rhombohedral Sb, uniaxial strain ε = -0.75% along [0001]
functional: PBE+SOC
remark: doubtful: the k-mesh, or the interpolation on it, may be too coarse
electronic density of states near the Fermi level (within about 0.2 eV): 0.061 states/eV per atom

Ni2GeSi (Pmc21), -1% equibiaxial strain in (010)
functional: r2SCAN
electronic density of states near the Fermi level (within about 0.2 eV): 0.266 states/eV per atom

Ni3FeSi4 (R3)
functional: PBEsol
electronic density of states near the Fermi level (within about 0.2 eV): 0.381 states/eV per atom

PdTe2 (P-3m1), -1% biaxial strain in the (0001) plane
functional: PBE
electronic density of states near the Fermi level (within about 0.2 eV): 0.503 states/eV per atom
energy relative to the unstrained structure: 1.723 meV/atom
average of the two in-plane principal stresses (tension taken as positive): -1.095 GPa

InSn2N (P63/mmc)
functional: PBE+SOC
electronic density of states near the Fermi level (within about 0.2 eV): 0.359 states/eV per atom

SnCu2Au (Pmmn)
functional: LDA
electronic density of states near the Fermi level (within about 0.2 eV): 0.259 states/eV per atom

Ni2FeMn (I-4m2), uniaxial strain ε = -0.75% along [100]
functional: PBEsol
remark: not the ground state; doubtful: the cells may be in different spin or electronic states, so their differences needn't come from the stated change
electronic density of states near the Fermi level (within about 0.2 eV): 0.950 states/eV per atom
Fermi velocity averaged over the Fermi surface: 2.392 10⁵ m/s
electron spin polarization in an energy window around E_F: -20.90 %
maximum local spin moment: 3.026 μ_B
energy relative to the unstrained structure: 5.653 meV/atom
uniaxial stress σ (positive in tension): -1.151 GPa

Ag5NiSn2 (Pmm2), +2% uniaxial strain along [100]
functional: LAK
electronic density of states near the Fermi level (within about 0.2 eV): 0.342 states/eV per atom

RuSnPb2O6 (P4/mmm), under 9 GPa
functional: r2SCAN
electronic density of states near the Fermi level (within about 0.2 eV): 0.184 states/eV per atom
electron spin polarization in an energy window around E_F: -82.73 %

γ-MoC (P-6m2), [1-100], [11-20] shear strain component = +1.5%
functional: PBE
electronic density of states near the Fermi level (within about 0.2 eV): 0.213 states/eV per atom
Fermi velocity averaged over the Fermi surface: 5.578 10⁵ m/s
energy relative to the unstrained structure: 1.449 meV/atom
tangential stress: 2.950 GPa

Mn2OSe (C2), lattice parameters set to Cu2OSe values
functional: PBE
electronic density of states near the Fermi level (within about 0.2 eV): 1.040 states/eV per atom
Fermi velocity averaged over the Fermi surface: 1.988 10⁵ m/s
electron spin polarization in an energy window around E_F: 1.98 %
maximum local spin moment: 3.053 μ_B

Bi2ZrMg (R-3m)
functional: PBEsol
electronic density of states near the Fermi level (within about 0.2 eV): 0.433 states/eV per atom
Fermi velocity averaged over the Fermi surface: 4.925 10⁵ m/s

GaAlIn2N3As (Cm)
functional: PBEsol+D3(BJ)
electronic density of states near the Fermi level (within about 0.2 eV): 0.108 states/eV per atom

TaTiC2 (P4/mmm)
functional: RPBE
electronic density of states near the Fermi level (within about 0.2 eV): 0.294 states/eV per atom
Fermi velocity averaged over the Fermi surface: 6.930 10⁵ m/s

HgSrBaAs2 (P3m1)
functional: r2SCAN
remark: doubtful
electronic density of states near the Fermi level (within about 0.2 eV): 0.079 states/eV per atom

L12 GaNi3
functional: PBEsol
electronic density of states near the Fermi level (within about 0.2 eV): 0.932 states/eV per atom
Fermi velocity averaged over the Fermi surface: 2.365 10⁵ m/s
electron spin polarization in an energy window around E_F: -40.67 %
Hill shear modulus: 85.15 GPa
polycrystalline Young's modulus (Hill): 224.5 GPa
stiffness matrix element C11: 267.2 GPa
lab value: C11 = 191.1 GPa (rectangular parallelepiped resonance)